Simulation summary

V2ZrBaO8 in P-3m1 by r2SCAN meta-GGA → incompressibility 70 GPa
NbTiCAs in P6_3mc by r2SCAN meta-GGA → incompressibility 199 GPa
SrPd4CuIn2 in R-3m by r2SCAN meta-GGA → incompressibility 77 GPa
rhombohedral PbCs4Br6 by r2SCAN+rVV10 → incompressibility 14 GPa; vs experimental value: bulk modulus 10.5 GPa (single crystal, high-pressure single-crystal XRD)
HfRu2Ge in Fm-3m by r2SCAN meta-GGA → incompressibility 233 GPa
Ru2YSrSi2 in P4mm by r2SCAN meta-GGA → incompressibility 56 GPa
Ba3In2SnBi6 in P-3m1 by r2SCAN+rVV10 → incompressibility 30 GPa
RhMg2P in Amm2 by r2SCAN meta-GGA → incompressibility 84 GPa
LaCoIr2Al4 in R-3m by r2SCAN meta-GGA → incompressibility 122 GPa
ScMg2Pd2 in C2/m by r2SCAN meta-GGA → incompressibility 89 GPa
CsICl6 in C2/c by r2SCAN+rVV10 → incompressibility 14 GPa
MnSb4SeS6 in C2/m by r2SCAN+rVV10 → incompressibility 32 GPa
ordered Sr0.2Ca0.8Zn in P4/mmm by r2SCAN meta-GGA → incompressibility 35 GPa
C8H10Br2Cl4N6O2Pd in P-1 by r2SCAN+rVV10 → incompressibility 17 GPa
NbCa2N3 in C2/c by r2SCAN meta-GGA → incompressibility 124 GPa
Ba2Gd(BO3)2Cl in P21/m by r2SCAN meta-GGA → incompressibility 74 GPa